DFT results

Task: estimate the rev-vdW-DF2 result for the splitting of an adsorbed N2 molecule into 2 N adatoms on Cl-precovered Rh(111), Cl coverage 7.0 nm⁻² (surface cell area 1.01 nm²) (remark: the layer rearranges into a higher form than its reference, and a lower one may exist).
Answer: breaking N–N bond length in the transition state 1.81 angstrom, ν‡ (magnitude of the imaginary frequency, fixed slab) 530 cm^-1, net atomic Bader charges summed over the adsorbate in the transition state -0.93 e and ZPE difference between transition state and initial state -0.02 eV

Task: estimate the DD-PBE0 result for the V_O+H complex in a-InGaO with In:Ga = 1:2 (remark: a learned potential made the glass; not checked against measurements).
Answer: σ of the lowest single-hop Em over sites (H transfer from metal to metal, charge +1) 0.75 eV and σ(Em,min) over sites, metal-bound H → OH, q = +1 0.23 eV

Q: What does transition-state theory with Eckart tunneling on r²SCAN-D4//ωB97X-D3(BJ) give for the gas-phase formation of SiH3SiHCl2 and HCl from SiHCl3 and SiH4 by silylation (remark: not checked against measurements)?
A: The base-10 logarithm of the limiting high-pressure rate constant k∞ in cm³ molecule⁻¹ s⁻¹ at 100 °C is -44.7, the base-10 logarithm of the limiting high-pressure rate constant k∞ in cm³ molecule⁻¹ s⁻¹ at 200 °C is -37.9, the base-10 logarithm of the limiting high-pressure rate constant k∞ in cm³ molecule⁻¹ s⁻¹ at 300 °C is -33.4 and the base-10 logarithm of the limiting high-pressure rate constant k∞ in cm³ molecule⁻¹ s⁻¹ at 400 °C is -30.2.

Q: What does RPBE on rescaled r²SCAN geometries give for a free-standing 0.44 nm thick (100) film of Ru2Si (Pnma) (10 atomic layers, both faces Ru-terminated and cut 0.18 Å above the next Si layer, 300 K, current along [010]) (remark: not checked against measurements; functionals differ widely on its moments)?
A: The G_ball/W (ΔEF = -0.2 eV) is 5.36 G₀/nm, the G_ball/W (ΔEF = -0.1 eV) is 5.38 G₀/nm, the G_ball/W (ΔEF = +0.1 eV) is 4.51 G₀/nm and the G_ball/W (ΔEF = +0.2 eV) is 3.80 G₀/nm.

Task: estimate the RPBE//rev-vdW-DF2 result for the reaction 1/2 Rh(s) + H2O2(g) → 1/2 RhO2(s) + H2O(g) (remark: not checked against measurements).
Answer: ZPE-uncorrected reaction energy (electronic energies only) -2.05 eV, Gibbs reaction energy at 200 °C, all gases at 1 bar each -1.92 eV, Gibbs reaction energy at 300 °C, all gases at 1 bar each -1.89 eV and Gibbs reaction energy at 400 °C, all gases at 1 bar each -1.86 eV

Q: What does transition-state theory on PBE0-D3(BJ) give for the gas-phase reaction CoCp2 + NH3 → CoCp(NH2) + CpH (remark: not checked against measurements; a ground state's spin is unsure; the products need a change of spin; the barrier from the reactants' complex may be much higher)?
A: The log10 of the rate per molecule in s⁻¹ at a co-reactant partial pressure of 100 Pa and 200 °C is -11.4, the log10 of the rate per molecule in s⁻¹ at a co-reactant partial pressure of 100 Pa and 300 °C is -9.0 and the log10 of the rate per molecule in s⁻¹ at a co-reactant partial pressure of 100 Pa and 400 °C is -7.2.

Q: What does RPBE//rev-vdW-DF2 give for CN adlayer on the Ru(10-15) surface (surface cell area 1.35 nm²) (remark: the surface itself rearranges; a forced packing, past saturation)?
A: The integral formation energy per adsorbate at 17.7 nm⁻² coverage, vs. CH4(g), NH3(g) and H2(g) is 3.65 eV.

Task: estimate the scalar-relativistic r²SCAN result for an isolated pair of neutral Rh and Ta atoms (lowest electronic state found, spin-unrestricted).
Answer: net number of unpaired spins at a separation of 1.8 Å 2 and net number of unpaired spins at a separation of 2 Å 2

Q: What does rev-vdW-DF2//r²SCAN+rVV10 give for the reaction SiHCl(g) → SiHCl* (addition to dangling bonds; the Si atom bridges the two sites) at two bonded surface atoms (bare Si and bare Si) on otherwise H-covered Si(110) (1.25 nm² cell) (remark: not checked against measurements)?
A: The reaction energy relative to the separated reactants is -2.61 eV.

Q: What does ωB97M-V//ωB97X-D3(BJ) give for TiBr4 + (CH3)2NNH2 → Ti(CH3N(CH3)NH)Br3 + HBr (protonolysis, gas phase)?
A: The Eckart tunneling correction factor for the highest transition state at 100 °C is 1, the Eckart tunneling correction factor for the highest transition state at 200 °C is 1, the Eckart tunneling correction factor for the highest transition state at 300 °C is 1 and the Eckart tunneling correction factor for the highest transition state at 400 °C is 1.

Q: What does r²SCAN+rVV10 with PBEsol's Born charges and ε∞ give for rutile-type TiO2 with 2 substitutional Al on the Ti sublattice and 1 vacancy on the O sublattice per 8-formula-unit cell (+1% biaxially strained (100) film, most stable arrangement identified, space group P1, axes as in ideal rutile, single-domain state at constant strain and 0 K) (remark: this method missed its lab check; undoped rutile TiO2 comes out much too soft)?
A: The smallest principal static dielectric constant εs,min is 28.2, the intermediate principal value of the static permittivity tensor is 29.6 and the maximum principal static relative permittivity is 77.8.

Task: estimate the binary-encounter-Bethe (BEB) theory on Hartree-Fock orbitals with an ωB97M-V threshold result for gaseous YO(OH) (name: hydroxooxoyttrium) (remark: not checked against measurements; Hartree-Fock's electronic state may differ from DFT's).
Answer: maximum total electron ionization cross section σ_max 9.05 Å² and peak position of the electron-impact ionization cross section 79 eV

Task: estimate the r²SCAN with semicore states result for a Ga atom (bonded to 4 O at 1.82 to 1.86 Å) in amorphous form of Ga2O3 (non-defective cell, melt-quench realization 4) (remark: such values missed their lab check; a learned potential made the glass).
Answer: ⁷¹Ga quadrupolar coupling constant C_Q -7.0 MHz

Task: estimate the ωB97M-V//ωB97X-D3(BJ) result for the gas-phase reaction Si(CH3)3(N(CH3)2) + Si(OOH)(OSiH3)3 → Si(CH3)3(OOSi(OSiH3)3) + HN(CH3)2 (second reactant: a molecular model of a hydroperoxide; surface modeled: silica) (remark: not checked against measurements; part of the path wasn't followed, so the barrier may be higher).
Answer: Δ‡H at 298 K (singlet PES, referenced to separated reactants) -9.2 kJ mol⁻¹

Task: estimate the r2SCAN result for a Zn atom (bonded to 4 O; 3.57 Å from the defect) at an O vacancy holding one H (charge -1; as H on metal; the missing O was bonded to 1 In, 1 Ga and 1 Zn; nearest metals Ga at 2.0 Å, In at 2.1 Å, Zn at 2.4 Å, In at 3.2 Å and Zn at 3.5 Å) in amorphous In-Ga-Zn oxide (In:Ga:Zn = 1:1:4) (remark: such values missed their lab check; a learned potential made the glass; it may ionize in a larger cell; metals trap two of the electrons, and in HSE06 such forms are almost never as stable as charge +1).
Answer: ⁶⁷Zn NQCC (C_Q) -9.3 MHz and ηQ 0.87

Q: What does r2SCAN give for the P21/c monoclinic phase of HfO2 with Gd dopants at 12.5% of cation sites and charge-neutralizing O vacancies at 3.12% of sites (-2% biaxial strain relative to the polar phase's (001) plane, lowest-energy orientation for this phase, one Hf28Gd4O62 SQS cell) (remark: not checked against measurements)?
A: The shortest edge length of the pseudo-cubic unit cell is 4.976 angstrom, the intermediate pseudocubic lattice constant is 5.168 angstrom and the longest pseudocubic lattice constant is 5.408 angstrom.

Task: estimate the r2SCAN result for AlZr2 (No. 140).
Answer: unit-cell parameter a 6.831 angstrom and c 5.4089 angstrom
When AlZr2 (I4/mcm) is measured, a = 6.854, c = 5.501 Å (powder, X-ray diffraction).

Task: estimate the transition-state theory on ωB97M-V//r²SCAN+rVV10 result for butanal adsorbed on non-crystalline HfO2 with 6.7 surface OH groups per square nanometer (in-plane cell area 1.19 nm², pressure of the gas 10 Pa) (remark: not checked against measurements; one patch of a glass that a learned potential made).
Answer: common logarithm of the fraction of sites occupied by the intact molecule at equilibrium at 250 °C, disregarding reactions -2.1

Q: What does scalar-relativistic r²SCAN give for a pair of neutral Se and La atoms in vacuum (state: lowest found, energy reference: free atoms) (remark: not checked against measurements)?
A: The pair interaction energy at an interatomic distance of 0.3 Å is 11101.4 eV, the pair interaction energy at an interatomic distance of 0.35 Å is 7540.7 eV, the pair interaction energy at an interatomic distance of 0.4 Å is 5169.1 eV, the pair interaction energy at an interatomic distance of 0.45 Å is 3648.3 eV, the pair interaction energy at an interatomic distance of 0.5 Å is 2668.1 eV and the pair interaction energy at an interatomic distance of 0.6 Å is 1530.2 eV.

Q: What does LDA give for rutile-type TiO2 with 2 substitutional Dy on the Ti sublattice and 1 vacancy on the O sublattice per 8-formula-unit cell (Imm2 symmetry, lowest in energy of the configurations tested, zero-stress cell, axes as in ideal rutile (a ≤ b), single domain at constant strain and 0 K) (remark: the same calculation in r2SCAN+rVV10 missed its lab check; undoped rutile TiO2 comes out much too soft)?
A: The mean static relative permittivity is 33.5, the static dielectric constant ε0 in the a direction is 30.0, the zero-frequency dielectric constant for E ∥ b is 30.0 and the static k value in the c direction is 40.5.

Q: What does rev-vdW-DF2//r²SCAN+rVV10 give for the reaction Ru(C6H6)(chd) → Ru(chd)* + C6H6* (and then C6H6 leaves to the gas; Ru(C6H6)(chd) = (benzene)(1,3-cyclohexadiene)ruthenium) on clean TiN (100) facet (1.16 nm² supercell) (remark: r2SCAN+rVV10 missed its lab check on barriers; a higher saddle may lie on the way; the adsorbed molecule has a nearly broken bond)?
A: The barrier height measured from the adsorbed state is 0.21 eV.

Task: estimate the ωB97M-V/C-PCM//B3LYP-D4 result for the reaction in water with reactants H3PO4 and Al(OH)2(SbH2)(H2O) and products P(O)(OH)2(OAl(OH)2(H2O)) and SbH3 (1 M undissociated species in pure water, implicit solvent only) (remark: checked against only a few measurements).
Answer: change in Gibbs energy on reaction at 25 °C -128.1 kJ mol⁻¹

Q: What does PBEsol on rescaled r²SCAN geometries give for a free-standing 1.11 nm thick (0001) film of molybdenum phosphide (MoP) (No. 187) (7 atomic layers, symmetric Mo termination) (remark: this method missed its lab check on elements' work functions)?
A: The electron work function is 4.15 eV.

Q: What does PBE0-D3(BJ)/SMD//B3LYP-D4 give for the aqueous cleavage of the Si-O bond of Si(OH)3-OGe(OH)3 (a cluster model of SiGe's oxide) by water (helped by H3PO4) (3 further explicit waters, etchant at 1 mol/L, associative path) (remark: this method missed its lab check)?
A: The TS4 Gibbs energy ΔG referenced to the separate reactants at 25 °C (Si–O bond rupture) is 75.5 kJ mol⁻¹ and the relative free energy of the product complex (PC) at 25 °C, with the sum of the isolated reactants set to zero is 9.3 kJ mol⁻¹.

Q: What does r2SCAN give for a Zn atom (bonded to 4 O; 2.98 Å from the defect) at interstitial H (charge -1; as a hydroxyl; nearest metals Ga at 2.3 Å, In at 2.6 Å, Zn at 3.0 Å, Ga at 3.1 Å and In at 3.1 Å) in low-density a-InGaZnO4 model with ρ = 4.75 g·cm⁻³ (remark: not checked against measurements; a learned potential made the glass; metals trap two of the electrons, and in HSE06 such forms are almost never as stable as charge +1; without the cell's charged background, about 0.2 eV higher per unit of positive charge; with the core hole its sign may differ)?
A: The initial-state Zn 1s core-level binding energy shift relative to the Zn average in the defect-free film is -0.43 eV and the Zn 1s binding energy shift without final-state effects, relative to the same atom in the absence of the defect is -0.23 eV.

Task: estimate the HSE06 result for polar orthorhombic ZrO2 doped with 6.25% Y (cation-site basis) with both compensating (1.56%) and uncompensated (3.12%) vacancies on the O sites (σ = 0, single SQS configuration, Zr30Y2O61) (remark: not checked against measurements).
Answer: a lattice parameter 5.265 angstrom, b 5.068 angstrom and lattice parameter c 5.100 angstrom

Task: estimate the ωB97X-D3(BJ) result for the gas-phase reaction H2O + SiF(OSiH3)3 → HF + Si(OH)(OSiH3)3 (second reactant: a molecular model of a fluoride; surface modeled: silica).
Answer: bond length r(H–O) (reactant 1, reacting bond) 0.96 angstrom, Mayer bond order of the reacting H-O bond in the first reactant 1.00, R_Si–F (reacting bond in reactant 2) 1.58 angstrom, Mayer's bond order for the reacting silicon-fluorine bond in the second-listed reactant 1.22 and q_Hirshfeld(Si) at the reaction site in reactant 2 0.63 e

Q: What does rev-vdW-DF2 on r²SCAN+rVV10 geometries give for one Nb atom on a perfect GaS monolayer without a substrate (remark: the same calculation in r2SCAN+rVV10 missed its lab check; the top is a crossing of two electronic states; the highest hop lies on one face, not in the crossing)?
A: The energy at the top of the pass-through barrier, relative to the atom far from the sheet is -1.70 eV.

Q: What does DD-PBE0 on HSE06 geometries give for interstitial B in zinc-blende SiGe (F-43m) (an ordered alloy, charge 0, spin 1/2, about Cs symmetry, nucleus: Ge with 4 Si at 2.41 to 2.47 Å, 3.47 Å from the atom with the most spin) (remark: this charge is never the stable one)?
A: The integrated spin magnetization in the atom's Voronoi volume is 0.026 electrons.

Q: What does harmonic transition-state theory on optB88-vdW//rev-vdW-DF2 give for CH3CN* + O* → CH2CN* + OH* on Mo(110) (remark: the same calculation in rev-vdW-DF2 missed its lab check on barriers)?
A: The log10 of the forward reaction rate per site in s⁻¹ at unit coverages and 200 °C is -6.6, the log10 of the forward reaction rate per site in s⁻¹ at unit coverages and 300 °C is -3.2, the log10 of the forward reaction rate per site in s⁻¹ at unit coverages and 400 °C is -0.8 and the log10 of the reverse rate coefficient in s⁻¹ per surface site at 300 °C, for unit coverages of the reacting species is 8.9.

Task: estimate the r²SCAN with a full core hole result for an O atom (neighbours Ga at 1.81 Å (which has 4 O), Zn at 2.05 Å (4 O), In at 2.14 Å (6 O)) in In-Ga-Zn oxide (amorphous, 4:2:3 metal atomic ratio) (undefected host, quenched structure no. 4, broadening width 1 eV, energies corrected to reproduce the experimental peak in ZnO) (remark: not checked against measurements; a learned potential made the glass).
Answer: O K-edge XAS peak cross-section (1st of 4 peaks) 1.07 Mb, X-ray absorption cross-section σ at the 2nd of 4 O K-edge peaks 0.80 Mb, O K-edge absorption cross section at the 3rd of 4 peaks 0.53 Mb and O K-edge NEXAFS peak height (absolute cross section, 4th of 4 peaks) 0.46 Mb

Q: What does HSE06 give for B_{Si}–C_{O} in alpha-quartz silica (No. 154) (charge -1, spin 1, about C1 symmetry, nucleus: B with 3 O at 1.47 Å and 1 C at 1.59 Å, part of the defect, 1.59 Å from the atom with the most spin) (remark: in a test radical the isotropic part was over 25% off the all-electron value)?
A: The smallest-magnitude principal value of the ¹¹B hyperfine tensor is -14.8 MHz, the ¹¹B principal hyperfine component A2 (intermediate in magnitude) is -20.9 MHz, the ¹¹B principal hyperfine component Azz (largest in magnitude) is -21.6 MHz and the core polarisation term of the ¹¹B isotropic HFCC is 1.55 MHz.